DFT results

tetragonal K₂Li₄O₃ (P4/nmm) was studied in r²SCAN, where its ρ equals 2.49 g/cc, its decomposition energy (negative if stable) equals 32 meV per atom and its E_coh equals 3.52 eV/atom.
Cu2MgO4 (Fd-3m) was studied in r²SCAN, where its volume per atom equals 10.2 A^3/atom.
Within PBEsol+DMFT at 600 K, rhombohedral MnBO₃ (R3̄) (double counting: following, kelvin: 600) is found to have a magnetic-ion contribution to the states at the poorer edge of the DMFT gap (0 if there is no gap or a wide band sets it) of 32 %.
tetragonal KHgF₂ (I4/mmm) was studied in r²SCAN, where its formation energy from the elements equals -2.02 eV/atom.
Within HSE06, tetragonal AgUF₆ (P4₂/mcm) is found to have a calculated Eg (direct) of 3.64 eV and a ρ of 6.06 g/cc.
cubic AgPd₃O₄ (Pm3̄n) was studied in PBEsol, where its ρ equals 8.79 g/cc and its Fermi-level density of states equals 0.84 per eV per atom.
orthorhombic Ta₅B₆ (Cmmm) was studied in PBE, where its volume per atom equals 10.8 A^3/atom. Experiment gives it a volume of 10.61 Å³/atom (diffraction).
Within r²SCAN, hexagonal SrTh₂O₄(O₂) (P6₃/mmc) is found to have a volume per atom of 15.1 A^3/atom.